Computed values

Al3Ga3WO12 (aluminum gallium tungsten oxide) (R3, #146) by DFT (PBE) => direction-averaged hole mass mh (harmonic mean) 2.247 m0
Na4RuIrO6 (sodium ruthenium iridium oxide) (C2, #5), +0.5% uniaxial strain along [100] by MACE-MPA-0+D3(BJ) (machine-learned potential) => atomic volume 11.4 Å^3/atom
ScPtSb (scandium platinum antimonide) (F-43m, #216), on the lattice of ScNiSb by rev-vdW-DF2 => direction-averaged hole mass mh (harmonic mean) 0.298 m0, polycrystalline shear modulus in the Voigt-Reuss-Hill approximation 70.17 GPa, Young's modulus (Voigt–Reuss–Hill average) 189.7 GPa, C11 290.4 GPa, C12 174.3 GPa
YIn2GaN4 (yttrium indium gallium nitride) (I4/mmm, #139) by MACE-MPA-0 (machine-learned potential) => lowest optical phonon frequency at Γ (imaginary shown as negative) -220.8 cm⁻¹
AcN (actinium nitride) (P6_3mc, #186), +0.75% biaxial strain in the (0001) plane by r2SCAN meta-GGA => lowest optical phonon frequency at Γ (imaginary shown as negative) 67.69 cm⁻¹
ordered W0.5Mo0.5Te2, free-standing 2D crystal, -0.75% uniaxial strain in its plane, at right angles to a shortest lattice vector by HSE06@PBE => computed bandgap energy 1.65 eV
BrF3 (Cmc21), +1% biaxial strain in the (001) plane, other dimensions held by HSE06@PBE => computed bandgap energy 3.78 eV
NiSi2 (nickel silicide) (Fm-3m, #225), at 16 GPa by DFT (PBEsol) (remark: without LO-TO splitting) => maximum zone-center phonon frequency (no LO-TO splitting) 384 cm⁻¹
Sn2PbSi (tin lead silicide) (R3m, #160) by DFT (PBEsol) => atomic volume 32.1 Å^3/atom
VSnSe4 (P3m1), on the lattice of VSnS4 by PBE+D3(BJ) => average nearest-neighbor distance 2.559 Å, ⟨d⟩ from the Se site to its 3 NNs 2.560 Å
B2NP (Cm, #8), +1.2% uniaxial strain along [001] by r2SCAN+rVV10 => energy difference ΔE with respect to the unstrained lattice 1.856 meV per atom, uniaxial stress (tension positive) 5.329 GPa
La2FeAlO6 (Fm-3m) by WC (remark: not the ground state) => net spin moment 0.34 μB/atom
MoCd6 (Fm-3m) by TPSS (remark: doubtful) => DOS within ~0.2 eV of EF 0.453 states/eV per atom, degree of spin polarisation around EF -49.33 %
BaCa2F6 (barium calcium fluoride) (P-3m1, #164) by DFT (PBEsol) => lattice parameter a 4.042 Å, lattice parameter c 19.61 Å, ρ_calc 3.967 g/cm3, average nearest-neighbor distance 2.369 Å, min. F–1NN distance 2.282 Å, maximum distance from F to its first-shell neighbors 3.178 Å
Ta-Mo-Ir-Co compound TaMoIrCo5 (Amm2, #38), +3% biaxial strain in the (001) plane by DFT (PBE) => lattice parameter a 4.308 Å, unit cell dimension b 5.414 Å, lattice parameter c 8.827 Å, ρ_calc 12.32 g/cm3, average nearest-neighbor distance 2.520 Å, min. Ir–1NN distance 2.487 Å
CNNb2 (Pmmn, #59), +2% uniaxial strain along [001] by r2SCAN meta-GGA => DOS within ~0.2 eV of EF 0.402 states/eV per atom
AsMgPSi (R3m, #160) by LAK => DOS within ~0.2 eV of EF 0.159 states/eV per atom, average Fermi velocity 2.654 10⁵ m/s
ordered AlTe0.25Se0.375S0.375 (P3m1, #156) by PET-OMat-S+D3(BJ) (machine-learned potential) => lowest optical phonon frequency at Γ (imaginary shown as negative) 15.59 cm⁻¹
ordered Mg0.4Hg0.6S0.2Te0.8 (Cm, #8) by DFT (PBE) => ⟨d⟩ from the Hg site to its 4 NNs 2.826 Å
TiZrGe2 (Amm2), on the lattice of TiTaGe2 by DFT (PBE) => N(EF) 0.874 states/eV per atom, average Fermi velocity 3.597 10⁵ m/s
BrPRuZr (Pmm2, #25) by DFT (PBE) => ρ_calc 5.404 g/cm3, average nearest-neighbor distance 2.623 Å, lattice parameter a 3.384 Å, unit cell dimension b 3.603 Å, lattice parameter c 7.639 Å, ⟨d⟩ from the Ru site to its 4 NNs 2.476 Å
TiSi (titanium silicide) (Fm-3m, #225) by r2SCAN meta-GGA => atomic volume 16.5 Å^3/atom
In4GaAlSb6 (indium gallium aluminum antimonide) (P3m1, #156) by r2SCAN meta-GGA => atomic volume 33.2 Å^3/atom
BiLi2NPb (P4mm, #99) by MS2 => DOS within ~0.2 eV of EF 0.106 states/eV per atom
AgH2NaO2 (Pma2, #28) by DFT (PBEsol) => electron band mass 0.65 m0
ordered Ga0.5Al0.5N (P3m1, #156), -2% biaxial strain in the (0001) plane by DFT (PBE) => strain perpendicular to the (0001) plane 0.939 %
SrFeO2 (strontium iron oxide) (P4/mmm, #123), +1.6% biaxial strain in the (001) plane by PET-OMat-S (machine-learned potential) => atomic volume 14.7 Å^3/atom; vs lab value: unstrained SrFeO2 (P4/mmm): volume 13.84 Å³/atom (diffraction)
Sr2CaZr2O7 (strontium calcium zirconium oxide) (I4mm, #107) by DFT (PBE) => direction-averaged hole mass mh (harmonic mean) 1.407 m0
ordered Ge0.25Sn0.75O, free-standing 2D crystal by SCAN (remark: doubtful) => electron affinity χ 2.85 eV
ε-Cu3Sn (Pmmn, #59), -0.75% biaxial strain in the (001) plane by DFT-LDA => maximum distance from Cu to its first-shell neighbors 2.979 Å, strain perpendicular to the (001) plane 1.108 %
ordered Hf0.75Zr0.25Se2 (P2/m, #10) by r2SCAN+D3(BJ) => atomic volume 25.2 Å^3/atom
Au3In3Sb2 (gold indium antimonide) (Pmm2, #25) by PW91 => DOS within ~0.2 eV of EF 0.452 states/eV per atom